1. Mg4GeSiO8 in P3m1: rigid-ion Morse (force field) c44 59.35 GPa, Voigt-Reuss-Hill Poisson ratio ν_VRH 0.304, longitudinal sound speed in the polycrystalline material 7.094 km s⁻¹, transverse wave speed cT in a polycrystalline solid 3.762 km s⁻¹, θD from the mean sound velocity 561.3 K
2. Ag2Rh5 in I4/mmm, +2% uniaxial strain along [001]: r²SCAN-L theoretical bandgap energy 0.00 eV
3. V2Se5 in P21/m: r²SCAN density of states within about 0.4 eV of the Fermi energy 0.369 states/eV per atom, degree of spin polarisation around EF 45.56 %, largest atomic spin magnetic moment 1.412 μ_B
4. HfZrNiS4 in Cm: HISS mean atomic volume 19.0 Å3/atom
5. LiAlS2 in P3m1: GGA-PBEsol mean atomic volume 17.0 Å3/atom
6. KSrSb in P63/mmc: GGA-PBEsol bulk modulus B0 27 GPa
7. ordered CdS0.25Se0.75 in P-4m2: GGA-PBEsol mass per unit volume 5.455 g/cm^3, mean nearest-neighbour (NN) spacing 2.599 Å, a 4.263 Å, cell length c 12.04 Å, average distance from the Cd site to its 4 nearest neighbors 2.610 Å
8. ordered Zn0.5Cd0.5Te in P-4m2, periodic 1/1 multilayer: GGA-PBEsol Tr(κL)/3 at 300 K 6.455 W/(m·K), in-plane (⊥ c) lattice thermal conductivity at 300 K 6.677 W/(m·K), κph ∥ c at 300 K 6.011 W/(m·K), average lattice thermal conductivity of the isotopically pure crystal at 300 K 6.615 W/(m·K) [measured: Zn0.5Cd0.5Te (alloy, F-43m): thermal conductivity = 2.473 W/(m K) (295 K, photopyroelectric diffusivity and effusivity)]
9. KNa2CdH5 in Immm: GGA-PBEsol formation energy per atom -0.10 eV atom⁻¹
10. Cd3HgS3Se in P3m1: GLLB-SC CBM effective mass 0.11 m_0
11. RbAuF6 in R-3m: GGA-PBEsol c13 6.52 GPa, c33 31.66 GPa, c44 3.82 GPa, Voigt-Reuss-Hill Poisson ratio ν_VRH 0.316, longitudinal sound speed in the polycrystalline material 2.097 km s⁻¹, transverse wave speed cT in a polycrystalline solid 1.087 km s⁻¹
12. InSbS3 in C2/m, -0.5% biaxial strain in the (100) plane: HSE06+D3(BJ) theoretical lowest direct band-gap energy E_dir 1.955 eV, E(ε) − E(0) 0.437 meV per atom, average in-plane stress (σxx + σyy)/2 (tensile > 0) -0.619 GPa
13. K3Na6As2P in Immm, -3% (010) biaxial strain: HSE lowest zone-centre optic mode frequency (negative when imaginary) 68.45 1/cm
14. Y3Pt2CuAl3 in P-62m: r²SCAN+rVV10 mean atomic volume 19.2 Å3/atom
15. ordered Mg0.5Zn0.5O in Pmmn, +1.5% (100) biaxial strain: PET-OMat-S (machine-learned potential) E(ε) − E(0) 4.290 meV per atom, average in-plane stress (σxx + σyy)/2 (tensile > 0) 4.608 GPa
16. Ba4O3F in Pm-3m: HSE (remark: doubtful: it includes the strain energy of another functional's geometry) formation energy per atom -2.56 eV atom⁻¹
17. BTe in Fmm2: vdW-DF3-opt1 theoretical lowest direct band-gap energy E_dir 2.234 eV
18. MgTe in F-43m: HSE theoretical bandgap energy 3.28 eV [measured: band gap = 3.67 eV (2 K)]
19. KLaSe2 in R-3m: r²SCAN theoretical bandgap energy 2.66 eV
20. Hf3Te2Se in R32: vdW-DF3-opt2 lowest zone-centre optic mode frequency (negative when imaginary) 88.50 1/cm
21. CdGeN2 in I-42d: MACE-MPA-0+D3(BJ) (machine-learned potential) formation energy per atom -0.10 eV atom⁻¹
22. Ca3N2 in P-3m1, +2.4% (10-10) biaxial strain: r²SCAN lowest zone-centre optic mode frequency (negative when imaginary) 110.5 1/cm
23. CaPdF6 in Fm-3m: HSE formation energy per atom -2.40 eV atom⁻¹
24. AlSiCN in P3m1, +3% biaxial strain in (11-20), no Poisson relaxation: r²SCAN mean nearest-neighbour (NN) spacing 1.879 Å, shortest Si–neighbor distance in the first coordination shell 1.846 Å, longest Si–X distance (X = first-shell neighbor) 1.917 Å
25. Na2Au2SnPbO4 in C2, on the lattice of Ag2Au2SnPbO4: r²SCAN (remark: without LO-TO splitting) highest optical phonon frequency at Γ 601 1/cm
26. ordered Cd0.75Mg0.25Te in P-4m2: GGA-PBEsol GH 13.44 GPa, polycrystalline Young's modulus (Hill) 36.27 GPa, c11 62.56 GPa, c12 24.19 GPa, c13 34.65 GPa
27. GaAl3InBAs6 in Cm: r²SCAN+D3(BJ) mean atomic volume 21.8 Å3/atom
28. Sc2IrSn in P4/mmm: GGA-PBEsol (remark: doubtful) average electron speed at the Fermi level 3.737 10⁵ m/s
29. HfSi5C6 in R3: PET-OMAD-S (machine-learned potential) formation energy per atom -0.16 eV atom⁻¹
30. Cu2GaAlO4 in P-6m2: r²SCAN+D4 ε(0) 9.4
31. CaNi2Ga in R-3m: GGA-PBEsol lowest zone-centre optic mode frequency (negative when imaginary) 104.9 1/cm, basal-plane resistivity due to electron-phonon scattering at 300 K 8.483 μΩ cm, phonon-induced electrical resistivity in the c direction at 300 K 44.85 μΩ cm, λep 0.334, electron mean free path λ (300 K) 8.461 nm
32. Ti3GeO8 in C222: r²SCAN transverse wave speed cT in a polycrystalline solid 4.059 km s⁻¹, θD from the mean sound velocity 606.0 K